FeMg$_{4}$O$_{5}$ [No. 12] was studied in r²SCAN+U, where its largest atomic magnetic moment equals 3.41 Bohr magnetons, its magnetization equals 0.00 T and its energy by which FM order is favored over the best competing order equals -3 meV per magnetic atom.
FeMgCa$_{3}$NaSi$_{4}$O$_{14}$ [No. 1] was studied in r2SCAN (remark: the magnetic order is undecided), where its largest atomic magnetic moment equals 3.73 Bohr magnetons, its magnetization equals 0.19 T and its energy by which FM order is favored over the best competing order equals 0.0 meV per magnetic atom.
AlCoSc [No. 38] was studied in r2SCAN (remark: the magnetic order is undecided), where its largest atomic magnetic moment equals 1.68 Bohr magnetons, its magnetization equals 0.00 T, its absolute spin polarisation at the Fermi level equals 0.00 % and its energy by which FM order is favored over the best competing order equals -1 meV per magnetic atom.
dimolybdenum trioxide [No. 167] was studied in HSE06, where its largest atomic magnetic moment equals 1.07 Bohr magnetons and its magnetization equals 0.00 T.
Within r2SCAN, Ti$_{2}$ON [No. 123] (remark: the magnetic order is undecided) is found to have a largest atomic magnetic moment of 0.33 Bohr magnetons, a magnetization of 0.00 T, an absolute spin polarisation at the Fermi level of 0.00 % and an energy by which FM order is favored over the best competing order of -2 meV per magnetic atom.
nickel tungsten oxide [No. 13] was studied in r2SCAN, where its largest atomic magnetic moment equals 1.63 Bohr magnetons, its magnetization equals 0.00 T and its energy by which FM order is favored over the best competing order equals -16 meV per magnetic atom. In the lab, NiWO4 (P2/c) shows an ordered moment of 2.25 μB (single crystal, for Ni, single-crystal neutron diffraction).
Within r2SCAN, α-cobaltous sulfate is found to have a largest atomic magnetic moment of 2.56 Bohr magnetons, a magnetization of 0.00 T and an energy by which FM order is favored over the best competing order of -12 meV per magnetic atom. When it is measured, the ordered moment is 3.3 μB (CrVO4 type, for Co).
Within r2SCAN, PuPd$_{6}$NaO$_{8}$ [No. 200] is found to have a largest atomic magnetic moment of 3.89 Bohr magnetons, a magnetization of 0.26 T, an absolute spin polarisation at the Fermi level of 64 % and an energy by which FM order is favored over the best competing order of 4 meV per magnetic atom.
Within r2SCAN, Zr$_{2}$MnMgO$_{6}$ [No. 146] is found to have a largest atomic magnetic moment of 4.10 Bohr magnetons, a magnetization of 0.00 T and an energy by which FM order is favored over the best competing order of -5 meV per magnetic atom.
Within r2SCAN, Sn$_{3}$Sc$_{5}$ [No. 193] (remark: the magnetic order is undecided) is found to have a largest atomic magnetic moment of 0.04 Bohr magnetons, a magnetization of 0.02 T, an absolute spin polarisation at the Fermi level of 1 % and an energy by which FM order is favored over the best competing order of 0.0 meV per magnetic atom.
Within r²SCAN+U, MnGeP$_{4}$O$_{14}$ [No. 1] is found to have a largest atomic magnetic moment of 2.57 Bohr magnetons, a magnetization of 0.00 T and an energy by which FM order is favored over the best competing order of -1 meV per magnetic atom.
Sn$_{2}$GdLi [No. 123] was studied in r2SCAN, where its largest atomic magnetic moment equals 7.21 Bohr magnetons, its magnetization equals 0.00 T, its absolute spin polarisation at the Fermi level equals 0.00 % and its energy by which FM order is favored over the best competing order equals -40 meV per magnetic atom.
Within r2SCAN, FeCd$_{2}$SbO$_{6}$ [No. 14] is found to have a largest atomic magnetic moment of 3.93 Bohr magnetons, a magnetization of 0.00 T and an energy by which FM order is favored over the best competing order of -32 meV per magnetic atom.
Within r2SCAN, DyFe4Si2 [Pnnm] (remark: 4f moments left out) is found to have a largest atomic magnetic moment of 2.57 Bohr magnetons, a magnetization of 1.07 T, an absolute spin polarisation at the Fermi level of 26 % and an energy by which FM order is favored over the best competing order of 6 meV per magnetic atom.
Within r²SCAN+rVV10, V$_{2}$ZrTe$_{4}$ [No. 12] is found to have a largest atomic magnetic moment of 2.36 Bohr magnetons, a magnetization of 0.00 T, an absolute spin polarisation at the Fermi level of 0.00 % and an energy by which FM order is favored over the best competing order of -77 meV per magnetic atom.
Pd$_{6}$Rh$_{7}$ [No. 166] was studied in r2SCAN, where its largest atomic magnetic moment equals 0.88 Bohr magnetons, its magnetization equals 0.50 T, its absolute spin polarisation at the Fermi level equals 51 % and its energy by which FM order is favored over the best competing order equals 7 meV per magnetic atom.
Within r²SCAN+U, CoCu$_{2}$SiO$_{5}$ [No. 12] is found to have a largest atomic magnetic moment of 2.61 Bohr magnetons, a magnetization of 0.00 T and an energy by which FM order is favored over the best competing order of -7 meV per magnetic atom.
Within r²SCAN+rVV10, Bi$_{3}$In$_{3}$Ho$_{10}$ [No. 189] (remark: 4f moments left out; the magnetic order is undecided) is found to have a largest atomic magnetic moment of 0.07 Bohr magnetons, a magnetization of 0.02 T, an absolute spin polarisation at the Fermi level of 16 % and an energy by which FM order is favored over the best competing order of 1 meV per magnetic atom.
Within r²SCAN0, AgIrF7 [Pnma] is found to have a largest atomic magnetic moment of 0.93 Bohr magnetons, a magnetization of 0.00 T and an energy by which FM order is favored over the best competing order of -26 meV per magnetic atom.
SnNi$_{5}$ [No. 12] was studied in r2SCAN (remark: the magnetic order is undecided), where its largest atomic magnetic moment equals 0.50 Bohr magnetons, its magnetization equals 0.28 T, its absolute spin polarisation at the Fermi level equals 61 % and its energy by which FM order is favored over the best competing order equals 3 meV per magnetic atom.
Within r²SCAN+U, VMn$_{2}$O$_{5}$ [No. 62] is found to have a largest atomic magnetic moment of 4.17 Bohr magnetons, a magnetization of 0.47 T and an energy by which FM order is favored over the best competing order of -6 meV per magnetic atom.
Within r2SCAN, Cr$_{2}$Sc$_{2}$Ba$_{3}$As$_{2}$O$_{5}$ [No. 139] is found to have a largest atomic magnetic moment of 3.19 Bohr magnetons, a magnetization of 0.00 T, an absolute spin polarisation at the Fermi level of 0.00 % and an energy by which FM order is favored over the best competing order of -82 meV per magnetic atom.
Within r2SCAN, CrInMgS$_{4}$ [No. 74] is found to have a largest atomic magnetic moment of 2.79 Bohr magnetons, a magnetization of 0.00 T and an energy by which FM order is favored over the best competing order of -9 meV per magnetic atom.
Within r²SCAN+U, Fe$_{32}$O$_{35}$ [No. 1] is found to have a largest atomic magnetic moment of 3.90 Bohr magnetons, a magnetization of 0.00 T and an energy by which FM order is favored over the best competing order of -61 meV per magnetic atom.